C5H12N2S (P21/c): theory against experiment

Volume
- calculated, r2SCAN+D4: 8.88 Å³/atom
- calculated, HSE06+D3(BJ): 8.943 Å³/atom
- calculated, DFT (LDA): 7.908 Å³/atom
- experiment: 9.82 Å³/atom (293 K, diffraction)